DFT results

Fe7Ni in C2/m, No. 12 by GGA-PBE -> calculated band gap 0.00 eV
ordered In0.5Ga0.25Al0.25Sb in Pmm2, No. 25, (001) in-plane biaxial strain of -1% by GGA-PBEsol (remark: doubtful: the gap is so narrow that the bands may be crossed or inverted) -> calculated band gap 0.09 eV
CdSnO2 in P21/m, No. 11, pressurized to 9 GPa by HSE06@PBE -> calculated band gap 0.60 eV
HfZrO4 in Pc by HSE06@PBE -> calculated band gap 6.03 eV
GaBP2 in P3m1, No. 156, (0001) in-plane biaxial strain of -1% by LDA (remark: doubtful: the gap is so narrow that the bands may be crossed or inverted) -> calculated band gap 0.13 eV
Ni2ZnPb in Fm-3m, No. 225 by GGA-PBEsol -> calculated band gap 0.00 eV
CdZn2SSe2 in Cm, No. 8, uniaxial strain ∥ [100]: +1% by GGA-PBE -> calculated band gap 0.93 eV
FePI in Pmn21, No. 31 by GW (G₀W₀@PBEsol) -> calculated band gap 0.40 eV
YScGaN3 in P3m1, -1.2% biaxial strain in the (0001) plane by HSE06 -> calculated band gap 1.80 eV
BiSbTe3 in R3m by HSE06 -> calculated band gap 0.32 eV
orthorhombic sodium metatantalate in Pnma, No. 62 by HSE06@PBE -> calculated band gap 4.51 eV; vs experiment: band gap 4.0 eV (perovskite, powder, diffuse reflectance)
Al2Ru in Fm-3m by optB86b-vdW -> calculated band gap 0.00 eV; vs experiment: Al2Ru (Fddd): band gap 0.3 eV (polycrystal, 95% dense, Arrhenius fit of resistivity above 500 K)
In2AlAs2Sb in Imm2, No. 44 by PBE0@PBE -> calculated band gap 1.33 eV
rubidium bromide in Pm-3m, No. 221, (001) in-plane biaxial strain of -2% by HSE06@PBE -> calculated band gap 5.70 eV; vs experiment: unstrained RbBr (Fm-3m): band gap 7.7 eV (single crystal)
tritin tetranitride in P63/m, No. 176, at a pressure of 20 GPa, P63 starting geometry by GGA-PBEsol -> calculated band gap 1.51 eV; vs experiment: Sn3N4 (γ, spinel, Fd-3m) at ambient pressure: band gap 1.55 eV
cesium hexaiodohafnate in Fm-3m, No. 225 by PW91 -> calculated band gap 2.07 eV
NaLiMg2F6 in Amm2, +2% biaxial strain in the (100) plane by GLLB-SC -> calculated band gap 12.71 eV
Ge7Si5 in Cm, No. 8, (001) in-plane biaxial strain of -2.4% by HSE06@PBE -> calculated band gap 0.75 eV
Al4As3Sb in Cm, on the lattice of Ga4As3Sb by GGA-PBE -> calculated band gap 0.96 eV
IrCo3GeSi3 in R3, No. 146, pressurized to 5 GPa by HSE06 -> calculated band gap 0.15 eV
aluminium nitride, (11-20) in-plane biaxial strain of -4.5% by rSCAN -> calculated band gap 5.15 eV; vs experiment: unstrained AlN (wurtzite, P63mc): band gap 6.3 eV (298 K)
W2TiVO8 in Immm, No. 71, (001) in-plane biaxial strain of +2.4% by LDA+U (remark: not the ground state) -> calculated band gap 0.00 eV
ordered Ge1.5Sn1.5N4 in R-3m, No. 166 by HSE06@PBE -> calculated band gap 1.60 eV
ordered Mg0.5Zn0.5O in P3m1, No. 156, ordering with P3m1 symmetry, 33% of pairs unlike by HSE06@PBE -> calculated band gap 3.41 eV; vs experiment: Mg0.5Zn0.5O (alloy, P63mc): band gap 4.5 eV (film)
magnesium titanium trioxide in R3m, No. 160 by HSE06 -> calculated band gap 3.71 eV; vs experiment: MgTiO3 (geikielite, R-3): band gap 3.7 eV
ordered Sn0.5Si0.5O2 in Cmmm, No. 65, +1% biaxial strain parallel to (001), zero out-of-plane strain by GLLB-SC -> calculated band gap 4.20 eV
WMo3Se8 in Pmm2 by GW (G₀W₀@PBE) -> calculated band gap 1.16 eV
NbW3S3Se5 in Pm by PBE+D3(BJ) -> calculated band gap 0.00 eV
ordered AlP0.25As0.5Sb0.25 in R3m, No. 160, uniaxial [0001] strain of +1%, laterally clamped by B3LYP -> calculated band gap 1.69 eV
ordered In0.5Ga0.5Se0.75Te0.25 in P3m1, No. 156 by LDA (remark: doubtful: the gap is so narrow that the bands may be crossed or inverted) -> calculated band gap 0.04 eV
ordered Sn0.125Ge0.875 in P3m1, No. 156 by HSE06 -> calculated band gap 0.00 eV; vs experiment: Sn0.125Ge0.875 (alloy, Fd-3m): band gap 0.49 eV (film, 4 K, photoluminescence peak)
silicon(IV) oxide in I4/mmm, No. 139 by GGA-PBE -> calculated band gap 5.39 eV; vs experiment: SiO2 (amorphous, fused silica): band gap 9.0 eV (298 K)